DFT results

When As1 Hf6 P2 (P-62m, No. 189) is calculated with hybrid DFT (HSE06), the theoretical energy gap is 0.00 eV.
We ran N12 on As3 Sn1 Zn2 (Cm, No. 8) (Imm2 ordering) and found that its theoretical energy gap is 0.00 eV.
When Al1 Ir6 Zr1 (P4/mmm, No. 123) (+2% strain applied along the [001] axis) is calculated with r2SCAN+SOC, the theoretical energy gap is 0.00 eV.
When Au1 Pd3 Sn6 (R-3m, No. 166) is calculated with BLYP, the theoretical energy gap is 0.00 eV.
We ran hybrid DFT (HSE06) on Ca3 Cd2 Cu2 P4 (P-3m1, No. 164) (constrained to the Ca3Cu2Zn2P4 lattice) and found that its theoretical energy gap is 0.74 eV.
When Br2 Ge1 La2 (P-3m1, No. 164) (constrained to the La2SiBr2 lattice) is calculated with HSE06+D3(BJ), the theoretical energy gap is 0.59 eV.
When Mo3 Te4 (R-3, No. 148) (uniaxial strain ∥ [0001]: +2%, transverse dimensions constant) is calculated with DFT (PBEsol), the theoretical energy gap is 0.00 eV. Experimentally, unstrained Mo3 Te4 (hR15, R-3) has a band gap of 0 eV (a metal, no gap).
We ran GW (G₀W₀@PBE) on B2 CoGa (+3.6% strain applied along the [001] axis) and found that its theoretical energy gap is 0.00 eV.
When Y2Al3 (Cmcm) is calculated with hybrid DFT (HSE06), the theoretical energy gap is 0.00 eV.
We ran GW (G₀W₀@PBEsol) on wurtzite AlP (under biaxial strain of -0.75% in the (0001) plane) and found that its theoretical energy gap is 2.73 eV. Experiment gives unstrained AlP (phase not stated) a band gap of 2.5 eV (at 0 or 4 K).
When δ-VPO5 (-1% strain applied along the [001] axis) is calculated with GW (G₀W₀@r2SCAN), the theoretical energy gap is 4.00 eV.
We ran PBEsol+DMFT on O8 Ti3 V1 (Immm, No. 71) and found that its theoretical energy gap is 0.45 eV.
When Ti2VIr2CoAl2 (I-4) is calculated with DFT (r2SCAN), the theoretical energy gap is 0.00 eV.
We ran PBEsol0 on C4 S6 (P2_1/c, No. 14) and found that its theoretical energy gap is 2.99 eV.
When Ba2 Bi1 Cu4 Sn3 (P-4m2, No. 115) (under biaxial strain of +2% in the (100) plane) is calculated with HISS, the theoretical energy gap is 0.00 eV.
When La1 P2 Zr1 (R-3m, No. 166) is calculated with r2SCAN+rVV10, the theoretical energy gap is 0.00 eV.
When C6 N4 (P2_1/c, No. 14) (+1.6% (010) biaxial strain, out-of-plane dimension fixed) is calculated with DD-RSH-CAM, the theoretical energy gap is 4.64 eV.
When Sr2PbO4 (I4/mmm) is calculated with hybrid DFT (HSE06), the theoretical energy gap is 2.63 eV. Measurements on Sr2PbO4 (orthorhombic Pbam) find a band gap of 1.75 eV (powder, 300 K, UV-Vis diffuse reflectance).
We ran HSEsol on Ba2 Cu1 Pt3 Sn4 (P-4m2, No. 115) (external pressure of 0.5 GPa) and found that its theoretical energy gap is 0.00 eV.
When Ba1 Nb1 S3 (Pm-3m, No. 221) (under biaxial strain of +1% in the (001) plane) is calculated with HSE12s, the theoretical energy gap is 0.00 eV.
When S2 Te1 Y2 (P-3m1, No. 164) is calculated with r2SCANh, the theoretical energy gap is 2.47 eV.
When Au1 Ca1 La1 S1 Se2 (Cmcm, No. 63) (external pressure of 6 GPa) is calculated with M08-SO, the theoretical energy gap is 4.00 eV.
When Xe (Im-3m, No. 229) (sheared by +3.6% between the [001] and [110] axes) is calculated with HSE06+D3, the theoretical energy gap is 7.34 eV. In the lab, unstrained Xe (Fm-3m) shows a band gap of 9.3 eV (exciton series limit in absorption and reflection).
We ran hybrid DFT (HSE06) on P1 S2 Sc1 (C2/c, No. 15) and found that its theoretical energy gap is 0.00 eV.